Computed values

Calculations on sodium gallium oxide (NaGaO2) [Pbca] with DFT-r2SCAN yield a volume of 12.9 Å³/atom. Experiment gives it a volume of 13.04 Å³/atom (295 K, diffraction).

With DFT-r2SCAN, we obtain for cesium thallium iridium fluoride (Cs2TlIrF6) [Fm-3m] a volume of 20.0 Å³/atom.